DFT results

Q: What does MS2 give for CdAl2S4 (cadmium aluminum sulfide) (P-42m, #111)?
A: The E_form is -1.06 eV per atom.

Task: estimate the MN15-L result for ordered Rb0.5K1.5NaAs (P3m1, #156) (-3% axial strain in the [11-20] direction).
Answer: calculated band gap 0.16 eV

Task: estimate the r2SCAN meta-GGA result for VWC (vanadium tungsten carbide) (P31m, #157).
Answer: phonon-limited basal-plane resistivity at 300 K 41.89 μΩ cm, phonon contribution to the c-axis resistivity at 300 K 32.36 μΩ cm, electron-phonon coupling strength λ 0.589 and electronic mean free path ℓ at 300 K 3.377 nm

Task: estimate the AM05 result for In7Sn2 (P-31m).
Answer: E_form -0.01 eV per atom

Task: estimate the HSE06 hybrid DFT result for intermetallic ZnSn (Pm-3m, #221) (remark: doubtful: it includes the strain energy of another functional's geometry).
Answer: E_form 0.22 eV per atom

Q: What does DFT-LDA give for TiSnO4 (titanium tin oxide) (I-4m2, #119)?
A: The atomic volume is 12.4 Å3/atom.

Q: What does r2SCAN meta-GGA give for InGa5As6 (Pmm2)?
A: The density is 5.345 g cm⁻³, the average nearest-neighbor distance is 2.467 Å, the length of lattice vector a is 4.055 Å, the b-axis lattice constant is 12.20 Å, the lattice parameter c is 5.736 Å and the mean bond length between the As site and its 4 nearest neighbours is 2.487 Å.

Q: What does HSE06 hybrid DFT give for AgGaSSe (I212121, #24)?
A: The E_form is -0.60 eV per atom.

Q: What does SCAN give for ordered Hf0.5Zr0.5WV2Ge2 (I4mm, #107)?
A: The calculated band gap is 0.00 eV.

Q: What does r2SCAN meta-GGA give for 2H-BaNiO3 (P63/mmc) (+0.75% biaxial strain in the (10-10) plane)?
A: The lowest zone-centre optic mode frequency (negative when imaginary) is 17.30 cm-1, the mean clamped-ion dielectric constant is 5.553 and the static refractive index n(0) averaged over directions is 2.356.

Q: What does BEEF-vdW give for TaNbMoSi6 (tantalum niobium molybdenum silicide) (P2, #3)?
A: The E_form is -0.47 eV per atom.

Task: estimate the r2SCAN meta-GGA result for intermetallic ZrIn2Ga (I4/mmm, #139).
Answer: E_form -0.40 eV per atom

Q: What does r2SCAN meta-GGA give for GaNbO4 (C2/m) (+0.75% biaxial strain in the (001) plane)?
A: The E(ε) − E(0) is 1.523 meV/atom and the mean in-plane stress (negative in compression) is 2.624 GPa.

Q: What does DFT (PBEsol) give for ordered Cs0.5Na0.5MgAs0.75P0.25 (I4mm, #107)?
A: The calculated band gap is 0.83 eV.

Q: What does rSCAN give for ScCuSSe (P3m1) (remark: doubtful: it includes the strain energy of another functional's geometry)?
A: The E_form is -1.39 eV per atom.

Q: What does r²SCAN+D3(BJ) give for intermetallic Hf3Ti2In (Cmmm, #65) (at 1.5 GPa)?
A: The calculated band gap is 0.00 eV.

Q: What does vdW-DF2 give for chalcopyrite ZnSiP2 (-3% axial strain in the [110] direction)?
A: The E(ε) − E(0) is 7.749 meV/atom and the axial stress under uniaxial loading (tensile positive) is -4.073 GPa.

Task: estimate the DFT (PBEsol) result for Sb2Te3 (I41md, #109).
Answer: E_form 0.11 eV per atom
In the lab, Sb2Te3 (rhombohedral, R-3m) shows a formation enthalpy of -56.5 kJ/mol (298 K).

Q: What does r2SCAN meta-GGA give for ordered InP0.8Sb0.2 (Imm2, #44) (-3.6% (100) biaxial strain)?
A: The atomic volume is 26.2 Å3/atom.

Task: estimate the HSE06 hybrid DFT result for KRbMgZn2Se4 (Cm, #8).
Answer: calculated band gap 2.93 eV

Task: estimate the DFT (PBEsol) result for ordered Mg0.375Cd0.375Zn0.25O (P4mm, #99).
Answer: elastic stiffness coefficient c44 65.74 GPa, Poisson's ratio (Hill) 0.316, vL (polycrystal) 6.136 km s⁻¹, polycrystalline transverse sound velocity 3.185 km s⁻¹ and Debye temperature ΘD from the average sound velocity 477.4 K

Task: estimate the TM result for intermetallic V2Ir3Ga (P4/mmm, #123).
Answer: atomic volume 13.7 Å3/atom

Q: What does DFT-LDA give for Cd2TiSe2S2 (Fmm2, #42)?
A: The calculated band gap is 1.01 eV.

Q: What does HSE12s give for ordered In0.2Ga0.4Al0.4P (I-4m2, #119)?
A: The calculated direct band gap is 2.061 eV.

Q: What does HSE06 hybrid DFT give for Ca2LaTaO6 (C2/m)?
A: The density is 5.773 g cm⁻³, the average nearest-neighbor distance is 2.099 Å, the length of lattice vector a is 9.956 Å, the b-axis lattice constant is 5.907 Å, the lattice parameter c is 5.784 Å and the conventional-cell β is 123.0 deg.

Q: What does r2SCAN meta-GGA give for Y2ZrO3 (yttrium zirconium oxide) (I4/mmm, #139) (at the lattice parameters of Y2ZrN3) (remark: doubtful)?
A: The density of electronic states g(E) within roughly 0.2 eV on either side of the Fermi level is 0.303 states/eV per atom.

Q: What does PET-MAD-S 1.6 (machine-learned potential) give for intermetallic Mg2ZnAl6 (C2/m, #12)?
A: The E_form is 0.05 eV per atom.

Task: estimate the BEEF-vdW result for TaNbCo4Al6 (I4/mmm) (+1% biaxial strain in the (100) plane).
Answer: density of electronic states g(E) within roughly 0.4 eV on either side of the Fermi level 0.548 states/eV per atom, E(ε) − E(0) 2.228 meV/atom and mean in-plane stress (negative in compression) 2.774 GPa

Q: What does PET-MAD-S 1.6 (machine-learned potential) give for Sc2CdSe4 (scandium cadmium selenide) (Fd-3m, #227)?
A: The average κL at 300 K is 5.186 W/(m K) and the direction-averaged lattice contribution to the thermal conductivity at 300 K with every element isotopically pure is 5.253 W/(m K).

Q: What does Tersoff (force field) give for ordered Si0.5Ge0.5 (R-3m, #166) (+1% (11-20) biaxial strain) (remark: without LO-TO splitting)?
A: The highest phonon wavenumber at q = 0 (without LO–TO splitting) is 502 cm-1.
Experimentally, Si0.5Ge0.5 (diamond-type random alloy, Fd-3m) has a highest zone-centre phonon of 490 cm⁻¹ (film, 300 K, Raman scattering).

Task: estimate the HSE06 hybrid DFT result for ordered Cd0.5Hg0.25Zn0.25Se (Cm, #8) (-1.6% (001) biaxial strain).
Answer: length of lattice vector a 13.94 Å, b-axis lattice constant 4.196 Å, lattice parameter c 7.516 Å, density 6.165 g cm⁻³, average nearest-neighbor distance 2.556 Å and distance from mercury to the closest atom in its first coordination shell 2.642 Å

Q: What does DFT-LDA give for Ga2BP3 (I-4m2, #119)?
A: The atomic volume is 16.9 Å3/atom.